Simulation summary

L12 TiAl3 in Pm-3m was studied in SevenNet-0 (machine-learned potential), where its v_L (polycrystal) equals 5.675 km s⁻¹, its S-wave velocity of the polycrystalline material equals 1.717 km s⁻¹ and its Debye temperature from elastic wave velocities equals 232.3 K. When TiAl3 (I4/mmm) is measured, the Debye temperature is 681 K (single crystal, 295 K, from elastic constants, ultrasonic velocities).

Ca3PbS in No. 221 (under 1 GPa) was studied in rSCAN (remark: doubtful: differences from other cells or methods may come from unequal k-meshes, smearings or other settings), where its v_L (polycrystal) equals 4.623 km s⁻¹, its S-wave velocity of the polycrystalline material equals 2.808 km s⁻¹ and its Debye temperature from elastic wave velocities equals 298.8 K.

B1 CsCl was studied in PET-OMat-S (machine-learned potential), where its v_L (polycrystal) equals 2.582 km s⁻¹, its S-wave velocity of the polycrystalline material equals 1.396 km s⁻¹ and its Debye temperature from elastic wave velocities equals 131.0 K. When CsCl (CsCl structure, Pm-3m) is measured, the longitudinal speed of sound is 2.839 km/s (polycrystal, derived from elastic constants and density, VRH average). When CsCl (CsCl type, Pm-3m) is measured, the transverse speed of sound is 1.576 km/s (293 K, Hill average from single-crystal constants, ultrasonic pulse). When CsCl (Pm-3m) is measured, the Debye temperature is 168 K.

BiO2 in Fm-3m was studied in PET-MAD-S 1.6 (machine-learned potential), where its v_L (polycrystal) equals 4.588 km s⁻¹, its S-wave velocity of the polycrystalline material equals 2.705 km s⁻¹ and its Debye temperature from elastic wave velocities equals 374.1 K.

Within PET-OMAD-S (machine-learned potential), KHgCl3 in No. 221 is found to have a v_L (polycrystal) of 3.396 km s⁻¹, a S-wave velocity of the polycrystalline material of 1.538 km s⁻¹ and a Debye temperature from elastic wave velocities of 169.2 K.

Mg in Fm-3m was studied in EAM (force field), where its v_L (polycrystal) equals 5.571 km s⁻¹, its S-wave velocity of the polycrystalline material equals 2.908 km s⁻¹ and its Debye temperature from elastic wave velocities equals 339.9 K. When Mg (P63/mmc) is measured, the longitudinal speed of sound is 5820 m/s, or 5.82 km/s (polycrystal), the transverse speed of sound is 3050 m/s (298 K, annealed) and the Debye temperature is 410 K (calorimetric, from low-temperature heat capacity).

Within PET-OMat-S (machine-learned potential), α-SrSi2 is found to have a v_L (polycrystal) of 5.395 km s⁻¹, a S-wave velocity of the polycrystalline material of 2.977 km s⁻¹ and a Debye temperature from elastic wave velocities of 344.6 K. Experimentally, it has a Debye temperature of 380 K (polycrystal, from elastic constants, quoted from Hashimoto et al.).

double perovskite Cs2AgInBr6 was studied in optB88-vdW, where its v_L (polycrystal) equals 2.940 km s⁻¹, its S-wave velocity of the polycrystalline material equals 1.492 km s⁻¹ and its Debye temperature from elastic wave velocities equals 152.8 K.

Sc3TlC in No. 221 was studied in DFT-PBEsol, where its v_L (polycrystal) equals 5.912 km s⁻¹, its S-wave velocity of the polycrystalline material equals 3.715 km s⁻¹ and its Debye temperature from elastic wave velocities equals 462.9 K.

Within PET-OMat-S+D3(BJ) (machine-learned potential), Sr2GaVO6 in No. 225 is found to have a v_L (polycrystal) of 7.305 km s⁻¹, a S-wave velocity of the polycrystalline material of 4.210 km s⁻¹ and a Debye temperature from elastic wave velocities of 614.2 K.

Within PET-MAD-S 1.6 (machine-learned potential), SrZrO3 in Pm-3m (at 5 GPa) is found to have a v_L (polycrystal) of 7.607 km s⁻¹, a S-wave velocity of the polycrystalline material of 4.302 km s⁻¹ and a Debye temperature from elastic wave velocities of 593.7 K.

Within DFT-PBEsol, NiCu2 in No. 225 is found to have a v_L (polycrystal) of 4.353 km s⁻¹, a S-wave velocity of the polycrystalline material of 1.020 km s⁻¹ and a Debye temperature from elastic wave velocities of 147.0 K.

Within PET-OMat-S (machine-learned potential), cubic ZnS is found to have a v_L (polycrystal) of 5.340 km s⁻¹, a S-wave velocity of the polycrystalline material of 2.894 km s⁻¹ and a Debye temperature from elastic wave velocities of 352.9 K. Experimentally, ZnS (F-43m) has a longitudinal speed of sound of 5.38 km/s (sphalerite, isotropic polycrystalline average), a transverse speed of sound of 2.78 km/s (from the shear modulus and density) and a Debye temperature of 340 K (β (cubic), single crystal).

TiNiGe in No. 216 (lattice fixed to that of TiNiSn) was studied in MACE-MPA-0+D3(BJ) (machine-learned potential), where its v_L (polycrystal) equals 4.900 km s⁻¹, its S-wave velocity of the polycrystalline material equals 2.877 km s⁻¹ and its Debye temperature from elastic wave velocities equals 369.7 K.

Within MACE-MPA-0 (machine-learned potential), IrCoCuAl in No. 216 is found to have a v_L (polycrystal) of 5.066 km s⁻¹, a S-wave velocity of the polycrystalline material of 2.482 km s⁻¹ and a Debye temperature from elastic wave velocities of 355.1 K.

Within CHGNet 0.3.0 (machine-learned potential), rock-salt TiN in Fm-3m is found to have a v_L (polycrystal) of 8.080 km s⁻¹, a S-wave velocity of the polycrystalline material of 3.707 km s⁻¹ and a Debye temperature from elastic wave velocities of 585.6 K. Experiment gives it a longitudinal speed of sound of 9.4 km/s (Brillouin scattering), a transverse speed of sound of 5.72 km/s (Brillouin scattering) and a Debye temperature of 636 K (B1, calorimetric, computed per mole of metal atoms only, low-temperature specific heat).